formula  space group  system  expt.  theory  remark  result
CoCuInAl  P4mm  -  -  LDA  -  electronic DOS in a window of about ±0.2 eV centered on the Fermi energy 0.511 states/eV per atom; average electron speed at the Fermi level 4.341 10⁵ m/s; spin polarization ratio near the Fermi energy -5.14 %; maximum spin magnetic moment on a single atom 0.348 Bohr magnetons
InGaS2  -  sheet, on the lattice of InGaSe2  -  MACE-MPA-0+D3(BJ) (machine-learned potential)  without LO-TO splitting  ω_max(Γ) 282 cm-1
trigonal Se (selenium)  P3121, no. 152  under biaxial strain of +1.5% in the (0001) plane, other dimensions fixed  unstrained Se (trigonal, P3121): hole mass = 1.4 m_e (density-of-states)  SCAN  -  hole conductivity effective mass (directional harmonic mean) 0.284 m0
Si2GeO6  C222  +2.4% biaxial strain in the (100) plane, other dimensions held  -  HSE06@PBE  -  calculated direct band gap 6.028 eV
trigonal InSc2N3  P-3m1, no. 164  -  -  MS2  -  effective mass of electrons 0.52 m0
Cd3Hg2S3Se2  R3m  -1.5% biaxial strain in the (0001) plane  -  Stillinger-Weber (force field)  -  lowest zone-center optical phonon frequency (negative if imaginary) 35.28 cm-1
B1 aluminum nitride  -  -  AlN (P63mc): band gap = 6.02 eV  r2SCAN0  -  calculated band gap 7.31 eV
RbCuH2O2  C2  -  -  PBE+U+D3(BJ)  -  effective mass of electrons 0.71 m0
β-silicon nitride  -  +2.4% uniaxial deformation along [1-100]  -  GFN1-xTB (tight binding)  -  hole conductivity effective mass (directional harmonic mean) 1.742 m0; strain energy per atom 4.757 meV per atom; uniaxial stress (tension positive) 5.695 GPa
GeSiN2O  P21  +2% biaxial strain in the (100) plane, other dimensions held  -  PBE0@PBE  -  calculated band gap 5.51 eV
sillimanite (Al2SiO5)  Pnma  -  band gap = 9.1 eV (single crystal, XPS valence edge plus core-level electron energy loss onset)  GGA-PBEsol  -  calculated direct band gap 5.163 eV
tetragonal PbFe2SrO6  P4/mmm, no. 123  at a pressure of 2 GPa  -  LDA  -  calculated band gap 0.00 eV
calcite-type cobalt(II) carbonate  -  -  volume = 9.37 Å³/atom (diffraction)  GGA-PBEsol  -  volume per atom 9.0 Å³ per atom
tetragonal CaRb2H4  I4/mmm, no. 139  -2% biaxial strain parallel to (110)  -  mBJ  -  calculated direct band gap 5.290 eV
Cd2Sn2S3Te  -  2D form, same cell size and shape as Sn2Ge2S3Te  -  LDA  -  calculated band gap 0.00 eV
AsSbSeTe2  R3m  -  -  PBE+D3(BJ)  -  E_f -0.12 eV/atom
orthorhombic BeBrCl  Pbam, no. 55  -1% uniaxial deformation along [001]  -  r2SCAN+rVV10  -  volume per atom 24.0 Å³ per atom
orthorhombic NbTiZrN3  Imm2, no. 44  -1.5% uniaxial deformation along [100]  -  PET-OMAD-S (machine-learned potential)  -  volume per atom 10.5 Å³ per atom
monoclinic Al2CoIr  P21, no. 4  -  -  GGA-PBE  -  electronic DOS in a window of about ±0.2 eV centered on the Fermi energy 0.600 states/eV per atom
monoclinic NiAs2 (nickel diarsenide)  C2/c, no. 15  +1% uniaxial deformation along [001]  -  GGA-PBEsol  -  longest As bond length in the first coordination shell 2.487 Å; strain averaged over the two transverse directions -0.267 %
trigonal AlGaP2  P3m1, no. 156  -  -  PET-OMAD-S (machine-learned potential)  without LO-TO splitting  ω_max(Γ) 430 cm-1
monoclinic Hf2SrBaO6  Pm, no. 6  same cell size and shape as BaSrTi2O6  -  r²SCAN  -  calculated band gap 4.41 eV
orthorhombic GaInNSb  Pmm2, no. 25  -  -  MACE-MPA-0 (machine-learned potential)  doubtful: it relaxed to a cell whose proportions differ from the given one's by over 8%; without LO-TO splitting  ω_max(Γ) 441 cm-1
CaMg3O8  R-3  -  -  LDA  -  E_f -2.12 eV/atom
monoclinic Al4Ni3Pt  Pm, no. 6  +3% uniaxial deformation along [010]  -  GGA-PBE  -  volume per atom 13.2 Å³ per atom
Bi4S3Te3  -  sheet  -  GGA-PBE  -  effective mass of electrons 0.12 m0
orthorhombic Zr2LaKO6  Pmm2, no. 25  -  -  PBE0@PBE  -  calculated direct band gap 6.356 eV
PdTe2  P-3m1  -  plasma energy = 4.5 eV (in the basal plane, 10 K, infrared reflectivity), plasma energy = 4.5 eV (roughly, in the basal plane, at a low temperature, from the optical conductivity's spectral weight, on a single crystal)  PBE+D3(BJ)  -  elastic stiffness constant C13 53.52 GPa; elastic stiffness constant C33 89.86 GPa; elastic stiffness constant C44 38.02 GPa; polarization-averaged intraband plasma energy 5.980 eV; Drude plasma frequency for light polarized in the basal plane 6.143 eV; Drude plasma frequency for light polarized along c 5.640 eV
orthorhombic CrSb2 (chromium diantimonide)  Fdd2, no. 43  -3% biaxial strain parallel to (010)  unstrained CrSb2 (Pnnm): volume = 22.59 Å³/atom (diffraction)  PET-OMat-S (machine-learned potential)  -  volume per atom 22.5 Å³ per atom
rhombohedral ScY2LaO6  R3, no. 146  -1% uniaxial deformation along [11-20]  -  MACE-MPA-0 (machine-learned potential)  -  volume per atom 14.6 Å³ per atom
rock-salt HfN  Fm-3m  -  a = 4.5 Å (NaCl type), density = 14 g/cm³  GGA-PBE  -  length of lattice vector a 4.544 Å; mass density 13.63 g/cc; average nearest-neighbor distance 2.272 Å; shortest bond length from N to its first coordination sphere 2.272 Å; longest N bond length in the first coordination shell 2.272 Å
LuGa3O6  R3  -  -  GGA-PBE  doubtful  E_f -2.17 eV/atom